First-principles data

Calculations on Sc3AlN4 (Pm) with HSE03 yield a calculated VBM–CBM gap of 1.89 eV.

Calculations on In3PAs2 (P3m1) (biaxially strained by +3% in the (0001) plane) with HSE (remark: doubtful: the step to a band edge, which was taken from another method's bands, may not hold here) yield a calculated VBM–CBM gap of 0.15 eV. In experiments on unstrained In3PAs2 (alloy, F-43m), the band gap is 0.7 eV (0 K, transmission edge and photoluminescence).

Calculations on Al5P4As (I-4) (-3% biaxial strain in the (001) plane) with HSE06@PBE yield a calculated VBM–CBM gap of 1.97 eV.

Calculations on InScSe3 (P63/mmc) with LDA (remark: doubtful: the gap is so narrow that the bands may be crossed or inverted) yield a calculated VBM–CBM gap of 0.11 eV.